DFT results

BiSnIn (space group P-43m), in the unit cell of AuSnBi by DFT-HSE06 => calculated VBM–CBM gap 0.00 eV
Fe3GaN (space group Cmcm), +0.5% biaxial strain in the (001) plane by DFT-HSE06 => calculated VBM–CBM gap 0.00 eV
titanite-type CaSi2O5 (space group C2/c) by DFT-HSE06 => calculated VBM–CBM gap 6.93 eV
Pb2In2KCs (space group P4mm) by HSEsol => calculated VBM–CBM gap 0.00 eV
HgCd2Mg2Te5 (space group Cm), -2% biaxial strain parallel to (001) by DFT-HSE06 => calculated VBM–CBM gap 1.74 eV
PtTiSi2 (space group Pmmm), uniaxial strain ε = -3% along [010] by DFT-r2SCAN => calculated VBM–CBM gap 0.00 eV
C3H3N3S3 (space group P-1), pressure: 1 GPa by HSE06+D3(BJ) => calculated VBM–CBM gap 2.91 eV
Co8P8Te5Se3 (space group P1), -1% biaxial strain parallel to (001) by DFT-HSE06 => calculated VBM–CBM gap 1.10 eV
Ag2GeS3 (space group Cc), +1.5% biaxial strain parallel to (001) by DFT (LDA) => calculated VBM–CBM gap 0.31 eV; vs observed: unstrained Ag2GeS3 (Cmc21): band gap 1.98 eV (optical absorption edge)
AlGaPAs (space group Pmm2), (100) in-plane biaxial strain of +2.25%, no out-of-plane cell relaxation by DFT-HSE06 => calculated VBM–CBM gap 1.85 eV
antiperovskite SnBa3O (space group Pm-3m), -1.5% biaxial strain parallel to (001) by r²SCANh+SOC => calculated VBM–CBM gap 0.51 eV
AlSc3 (space group P4/mmm), in the unit cell of Pu3Al by DFT-HSE06 => calculated VBM–CBM gap 0.00 eV
Sn4CdS2Te3 (space group I4/mmm), in the unit cell of PbSn4S2Te3 by HSEsol => calculated VBM–CBM gap 0.00 eV
ZrCo3Al2 (space group P4/mmm) by DFT-HSE06 => calculated VBM–CBM gap 0.00 eV
GaHgCl4 (space group P-1), uniaxial strain ε = -2.4% along [100] by DD-PBE0 => calculated VBM–CBM gap 4.99 eV
FeRb2O4 (space group Cmcm), collinear AFM, moments changing sign from one (001) plane to the next by DFT-HSE06 => calculated VBM–CBM gap 3.38 eV
CoAu3 (space group I4/mmm) by DFT-HSE06 (remark: not the ground state) => calculated VBM–CBM gap 0.00 eV
RuTi2C (space group P63/mmc) by DFT-HSE06 => calculated VBM–CBM gap 0.00 eV
NbCo3Si4 (space group R3) by DFT-HSE06 => calculated VBM–CBM gap 0.00 eV
Al3PtW2 (space group R-3m) by WC => calculated VBM–CBM gap 0.00 eV
Al2Ru2Ce2C (space group C2/m) by DFT-r2SCAN => calculated VBM–CBM gap 0.00 eV
Hg3Pt2Y3 (space group P-62m) by DFT-HSE06 => calculated VBM–CBM gap 0.00 eV
HfCa3Sr3O8 (space group C2/m), uniaxial strain ε = +2% along [001] by B1WC => calculated VBM–CBM gap 5.23 eV
C8H7ClO2Ru (space group P-1), at 4 GPa by HSE06+D3 => calculated VBM–CBM gap 3.89 eV